DFT results

La₂Ni₃Sn (space group P6̄m2) by PBEsol (remark: without LO-TO splitting) -> highest optical phonon frequency at Γ 259 cm⁻¹
Ba₂AuN (space group R3m) by PBEsol (remark: without LO-TO splitting) -> highest optical phonon frequency at Γ 339 cm⁻¹
ZrRuFePb (space group F4̄3m) by HSE06 (remark: without LO-TO splitting) -> highest optical phonon frequency at Γ 227 cm⁻¹
CdZn3Se3Te (space group P3m1), +1.5% uniaxial strain along [11-20] by PBEsol (remark: without LO-TO splitting) -> highest optical phonon frequency at Γ 221 cm⁻¹
MnIrCo₄ (space group F4̄3m) by r2SCAN (remark: without LO-TO splitting) -> highest optical phonon frequency at Γ 396 cm⁻¹
RbK₅P₂ (space group P3m1) by r2SCAN (remark: without LO-TO splitting) -> highest optical phonon frequency at Γ 173 cm⁻¹
Na₃Hg₂In₃Te₈ (space group P4̄), pressure: 1.5 GPa by PBEsol (remark: without LO-TO splitting) -> highest optical phonon frequency at Γ 201 cm⁻¹
YBaCuFeO₅ (space group P4mm), ε_[001] = +1%, uniaxial by PBEsol (remark: not the ground state; without LO-TO splitting) -> highest optical phonon frequency at Γ 592 cm⁻¹ [lab value: unstrained YBaCuFeO5 (alloy, P4/mmm): highest zone-centre phonon = 675 cm⁻¹ (300 K, Raman)]
AuAgCl₆ (space group R3̄), (0001) biaxial strain, ε = -1.5% by HSE06 (remark: without LO-TO splitting) -> highest optical phonon frequency at Γ 330 cm⁻¹
HfMnRuRh (space group F4̄3m) by PBEsol (remark: without LO-TO splitting) -> highest optical phonon frequency at Γ 201 cm⁻¹
LaNiO4 (space group P-1) by PET-OMat-S (machine-learned potential) (remark: without LO-TO splitting) -> highest optical phonon frequency at Γ 816 cm⁻¹
TaWSe2Te2 (space group P3m1) by r2SCAN+rVV10 (remark: without LO-TO splitting) -> highest optical phonon frequency at Γ 273 cm⁻¹
Na₂In₂SeTe₃ (space group C2) by r2SCAN (remark: without LO-TO splitting) -> highest optical phonon frequency at Γ 199 cm⁻¹
YSi (space group Cmcm), same cell size and shape as LuSi by PBEsol (remark: without LO-TO splitting) -> highest optical phonon frequency at Γ 399 cm⁻¹
Cu3Au-type HfIr₃, pressure: 2 GPa by HSE12 (remark: without LO-TO splitting) -> highest optical phonon frequency at Γ 185 cm⁻¹
MgNb₂Ti (space group P4/mmm) by r2SCAN (remark: without LO-TO splitting) -> highest optical phonon frequency at Γ 242 cm⁻¹
AlBr₂I (space group P1̄), pressure: 6 GPa by LDA (remark: without LO-TO splitting) -> highest optical phonon frequency at Γ 440 cm⁻¹
NaCl-type AlP by HISS (remark: without LO-TO splitting) -> highest optical phonon frequency at Γ 212 cm⁻¹ [lab value: AlP (zincblende, F-43m): zone-centre TO phonon = 54.5 meV]
V₂TiSiC₄ (space group P3m1), +2.25% strain along [0001], no Poisson relaxation by MACE-MPA-0 (machine-learned potential) (remark: without LO-TO splitting) -> highest optical phonon frequency at Γ 575 cm⁻¹
TiAs₂O₆F₂ (space group P3̄m1), same cell size and shape as HfAs₂O₆F₂ by SevenNet-0+D3(BJ) (machine-learned potential) (remark: without LO-TO splitting) -> highest optical phonon frequency at Γ 921 cm⁻¹
Zr₄S₅Se₃ (space group Pm) by rVV10 (remark: without LO-TO splitting) -> highest optical phonon frequency at Γ 314 cm⁻¹
V₃Mo₅ (space group P4/mmm), -1.5% biaxial strain in (001), no Poisson relaxation by r2SCAN (remark: without LO-TO splitting) -> highest optical phonon frequency at Γ 317 cm⁻¹
TaNb2Mo2Rh (space group I4mm) by r2SCAN (remark: without LO-TO splitting) -> highest optical phonon frequency at Γ 264 cm⁻¹
AuCu₃Zn₄ (space group P4/mmm), [100]–[001] shear strain: +4.5% by PET-OMat-S (machine-learned potential) (remark: without LO-TO splitting) -> highest optical phonon frequency at Γ 210 cm⁻¹
CaMgYZn (space group P4mm) by PET-OMat-S (machine-learned potential) (remark: doubtful: it relaxed to a cell whose proportions differ from the given one's by over 8%; without LO-TO splitting) -> highest optical phonon frequency at Γ 204 cm⁻¹
BaCaPdCd (space group R3m) by PBEsol (remark: without LO-TO splitting) -> highest optical phonon frequency at Γ 200 cm⁻¹
AgHSe (space group Aem2), +3% biaxial strain in (100), no Poisson relaxation by rVV10 (remark: without LO-TO splitting) -> highest optical phonon frequency at Γ 2223 cm⁻¹
CdHgS2 (space group R3m), at 6 GPa by PET-OMat-S (machine-learned potential) (remark: without LO-TO splitting) -> highest optical phonon frequency at Γ 321 cm⁻¹
Cd₂Zn₂S₃Se (space group Pmm2) by Stillinger-Weber (force field) (remark: without LO-TO splitting) -> highest optical phonon frequency at Γ 443 cm⁻¹
Au₆LiAg (space group Cmmm), ε_[010] = -1.5%, uniaxial by PBEsol (remark: without LO-TO splitting) -> highest optical phonon frequency at Γ 299 cm⁻¹
YGaF₆ (space group R3̄), same cell size and shape as InGaF₆ by r2SCAN (remark: without LO-TO splitting) -> highest optical phonon frequency at Γ 617 cm⁻¹
TiPt₂S₃Se₃ (space group Cm), -2.25% biaxial strain in (001), no Poisson relaxation by rVV10 (remark: without LO-TO splitting) -> highest optical phonon frequency at Γ 390 cm⁻¹